Simulation summary

PBE predicts that LaBiAl2O6 (space group P4/mmm, tetragonal) has a calculated band-gap energy of 2.90 eV.

PBE predicts that Ni3Al2Sb2 (space group Cm, monoclinic) (+3.6% shear strain between [001] and [010]) has a calculated band-gap energy of 0.00 eV.

r2SCAN gives Ba3WS6 (space group Fm-3m) a calculated band-gap energy of 0.30 eV.

r2SCAN gives hexagonal-diamond germanium (remark: doubtful: the gap is so narrow that the bands may be crossed or inverted) a calculated band-gap energy of 0.10 eV.

r2SCAN gives MgSnGe2O4 (space group I4mm, tetragonal) (at 1 GPa) a calculated band-gap energy of 1.11 eV.

WC gives a sheet of SnBi2Te4 a calculated band-gap energy of 0.71 eV.

SCAN predicts that PdIrGe (space group P6_3/mmc, hexagonal) has a calculated band-gap energy of 0.00 eV.

LDA predicts that InAlO3 (space group P6_3/mmc, hexagonal) (at 4.5 GPa) has a calculated band-gap energy of 2.42 eV.

PBE predicts that delta-AuSn (space group P6_3/mmc, hexagonal) (-4.5% biaxial strain in the (11-20) plane, other dimensions held) has a calculated band-gap energy of 0.00 eV. In experiments on unstrained AuSn (B8_1, P63/mmc), the band gap is 0 eV (a metal, no gap).

SCAN gives silver cobalt oxide (space group P4/mmm, tetragonal) (at 16 GPa) (remark: not the ground state) a calculated band-gap energy of 0.00 eV.

HSE06 gives Ba3Ti2SnO9 (space group Cmm2, orthorhombic) a calculated band-gap energy of 3.91 eV.

WC gives tungsten trisulfide (space group Pm-3m, cubic) a calculated band-gap energy of 0.00 eV.

WC gives WTiNb2O8 (space group Pm, monoclinic) (-0.5% uniaxial strain along [001]) a calculated band-gap energy of 0.00 eV.

PBEsol predicts that alpha-Fe2O3 (space group R-3c) (spins alternating (10-10) planes) has a calculated band-gap energy of 0.00 eV. Experiment gives Fe2O3 (R-3c) a band gap of 2.3 eV.

MS2 predicts that ZrNbCN (space group P4/mmm, tetragonal) has a calculated band-gap energy of 0.00 eV.

HSE06 predicts that YNbO2S2 (space group P-4m2, tetragonal) has a calculated band-gap energy of 0.83 eV.

PBEsol predicts that Cr3S4-type tricobalt tetraselenide has a calculated band-gap energy of 0.00 eV.

HSE06@PBE gives GaAl2N3 (space group C222, orthorhombic) (at 5 GPa) a calculated band-gap energy of 4.64 eV. Measurements on GaAl2N3 (alloy, P63mc) find a band gap of 4.87 eV (film, optical transmittance and reflectance).

PBEsol gives an isolated sheet of Cd2ClBr3 a calculated band-gap energy of 3.59 eV.

r2SCAN gives InGa4P5 (space group I-4m2, tetragonal) a calculated band-gap energy of 1.74 eV.

PBE predicts that SnGe3 (space group R3m, rhombohedral) (+2% uniaxial strain along [0001]) has a calculated band-gap energy of 0.00 eV.

MS2 gives Ge2Si5C5 (space group Cm, monoclinic) a calculated band-gap energy of 0.00 eV.

HSE03 predicts that an isolated sheet of SnAsSe3 (+4.8% uniaxial strain in its plane, at right angles to a shortest lattice vector, other dimensions held) has a calculated band-gap energy of 0.93 eV.

rSCAN predicts that Li7AgO4 (space group P-43m) (on the lattice of NaLi7O4) has a calculated band-gap energy of 3.07 eV.

PBE+D3(BJ) gives Na6CSe (space group P-6m2, hexagonal) (on the lattice of Na6CS) a calculated band-gap energy of 0.00 eV.

r2SCAN gives CSi3O8 (space group C2/m) a calculated band-gap energy of 3.50 eV.

PBE+D3(BJ) gives TaMo3S6Se2 (space group Pm, monoclinic) (+2% biaxial strain in the (001) plane, other dimensions held) a calculated band-gap energy of 0.00 eV.

PBEsol+D3 predicts that bixbyite In2O3 (space group Ia-3) has a calculated band-gap energy of 1.02 eV. As measured, it has a band gap of 2.95 eV (ceramic, diffuse reflectance).

r2SCAN predicts that LaYP2 (space group P4/mmm, tetragonal) has a calculated band-gap energy of 0.00 eV.

PBEsol predicts that Al2PAs (space group R3m, rhombohedral) (+1.2% biaxial strain in the (0001) plane) has a calculated band-gap energy of 1.32 eV.

PBE predicts that zircon-type scandium phosphate (space group I4_1/amd, tetragonal) (+2% biaxial strain in the (001) plane) has a calculated band-gap energy of 4.41 eV. When unstrained ScPO4 (I41/amd) is measured, the optical gap is 7.0 eV (single crystal, excitonic).

PBEsol0 gives lead telluride (space group P6_3/mmc, hexagonal) a calculated band-gap energy of 2.06 eV. When PbTe (rock salt, Fm-3m) is measured, the band gap is 0.19 eV (4 K, earlier experiment).